First-principles data

SnBi₄Te₇ (P3̄m1, No. 164) was studied in rev-vdW-DF2, where its hole effective mass (harmonic mean over directions) equals 0.080 m_e.
RuCrCN (P63mc) (at 7.5 GPa) was studied in r2SCAN meta-GGA, where its unit cell dimension a equals 2.776 Å, its lattice parameter c equals 10.72 Å, its calculated density equals 8.309 g cm⁻³, its average nearest-neighbor distance equals 1.987 Å, its shortest center-to-vertex distance in the C coordination polyhedron equals 2.049 Å and its longest C–neighbour distance in the first coordination sphere equals 2.113 Å.
When CdO (Fm-3m) is measured, the density is 8.238 g/cm³ (cubic, 300 K, X-ray cell volume) and a = 4.697 Å (diffraction). Within r2SCAN meta-GGA, rock-salt CdO is found to have a calculated density of 8.087 g cm⁻³, an average nearest-neighbor distance of 2.362 Å, a unit cell dimension a of 4.725 Å and an average nearest-neighbor distance at the 6-coordinate Cd site of 2.362 Å.
Within DFT (PBE), CdHgAsBr (R3m, No. 160) (-3.6% uniaxial strain along [0001]) is found to have an atomic volume of 32.4 Å^3/atom.
Within DFT-LDA, ordered CdSe₀.₅Te₀.₅ (P4/mmm, No. 123) (at 1.5 GPa) is found to have a density of electronic states g(E) within roughly 0.2 eV on either side of the Fermi level of 0.409 states/eV per atom and an average Fermi velocity of 4.784 10⁵ m/s.
A sheet of ZrSSe was studied in rSCAN (remark: doubtful), where its EA equals 5.13 eV.
Mg4SeTe3 (P-4m2) was studied in PBE+D3, where its ΔH_f equals -0.91 eV/atom.
LiScO2 (R-3m) was studied in rigid-ion Morse (force field), where its compression modulus equals 124 GPa.
Within DFT (PBE), Ge₃N₂P₂ (Pm, No. 6) (+1% biaxial strain in the (001) plane) is found to have an atomic volume of 16.6 Å^3/atom.
Within SCAN, a free-standing 2D crystal of CrCl₃ (on the lattice of CrBr3) is found to have a largest local spin magnetic moment μ_spin of 2.924 Bohr magnetons.
ordered AlSe₀.₇₅S₀.₂₅ (P3m1, No. 156) was studied in DFT-LDA, where its hole effective mass (harmonic mean over directions) equals 0.425 m_e, its G_VRH equals 18.69 GPa, its E_VRH equals 46.98 GPa, its c11 equals 103.2 GPa and its c12 equals 26.88 GPa.
Within rev-vdW-DF2, ordered Sn₀.₅Si₀.₅SF (Pmn2₁, No. 31) is found to have a calculated density of 3.364 g cm⁻³, an average nearest-neighbor distance of 2.007 Å, a unit cell dimension a of 4.640 Å, a lattice parameter b of 9.600 Å, a lattice parameter c of 5.517 Å and an average nearest-neighbor distance at the 7-coordinate Sn site of 2.955 Å.
Within AM05, Sr₂TiFeO₆ (Fm3̄m, No. 225) (remark: doubtful) is found to have an atomic volume of 11.1 Å^3/atom.
Cs2ZrI6 (Fm-3m) was studied in DFT (PBEsol), where its ν_VRH equals 0.272, its polycrystalline longitudinal sound velocity equals 1.980 km/s, its polycrystalline transverse sound velocity equals 1.108 km/s and its Debye temperature Θ_D from the average sound velocity equals 105.1 K.
A free-standing 2D crystal of In₆Se₅S (-2% uniaxial strain along a shortest lattice vector) was studied in DFT (PBEsol), where its conduction-band effective mass equals 0.19 m_e.
Within DFT (PBEsol), ordered Hg₀.₂₅Zn₀.₇₅S₀.₇₅Se₀.₂₅ (P3m1, No. 156) (+1% uniaxial strain along [1-100]) is found to have a unit cell dimension a of 3.934 Å, a lattice parameter c of 12.94 Å, a calculated density of 5.513 g cm⁻³, an average nearest-neighbor distance of 2.365 Å, a shortest center-to-vertex distance in the S coordination polyhedron of 2.312 Å and a longest S–neighbour distance in the first coordination sphere of 2.514 Å.
LaYAl₂O₆ (I4̄2m, No. 121) (at 1.5 GPa) was studied in HSE06+D3(BJ), where its computed lowest direct band-gap energy E_dir equals 5.160 eV.
In the lab, unstrained AgCl (Fm-3m) shows an electronic permittivity of 4 (table mostly at 300 K) and a refractive index of 2.01 (at 2000 nm). chlorargyrite (AgCl) (+3% biaxial strain in the (110) plane, other dimensions held) was studied in DFT (PBE), where its minimum optical phonon frequency ω_min at the Γ point (imaginary modes negative) equals 49.32 cm^-1, its direction-averaged optical dielectric constant equals 4.771 and its directionally averaged long-wavelength refractive index equals 2.184.
Within DFT-LDA, Sr₂HfGeO₆ (Fm3̄m, No. 225) is found to have an atomic volume of 12.0 Å^3/atom.
As measured, AuCuSn2 (P-3m1) has a = 4.26, c = 5.269 Å (single crystal, X-ray diffraction). Within DFT (PBEsol), AuCuSn2 (P-3m1) is found to have a unit cell dimension a of 4.232 Å, a lattice parameter c of 5.233 Å, a calculated density of 10.19 g cm⁻³, an average nearest-neighbor distance of 2.668 Å, a shortest center-to-vertex distance in the Sn coordination polyhedron of 2.720 Å and a longest Sn–neighbour distance in the first coordination sphere of 2.826 Å.
Within SCAN, HfVN₂ (P4/mmm, No. 123) (no spin) is found to have a density of electronic states g(E) within roughly 0.4 eV on either side of the Fermi level of 0.739 states/eV per atom and a relative energy vs. FM start of 525.9 meV per V atom.
Mg2ZnHgSTe3 (Pmm2) (+1% biaxial strain in the (001) plane, other dimensions held) was studied in DFT-LDA, where its hole effective mass (harmonic mean over directions) equals 0.555 m_e.
Within AM05, ordered Cd₀.₅Zn₀.₅Se (P4̄m2, No. 115) (+3% biaxial strain in the (001) plane) is found to have a conduction-band effective mass of 0.07 m_e.
Within SevenNet-0+D3(BJ) (machine-learned potential), Hg4Se3Te (P3m1) is found to have a G_VRH of 3.73 GPa, an E_VRH of 10.88 GPa, a c11 of 49.69 GPa, a c12 of 44.24 GPa, a c13 of 38.56 GPa and a c33 of 62.73 GPa.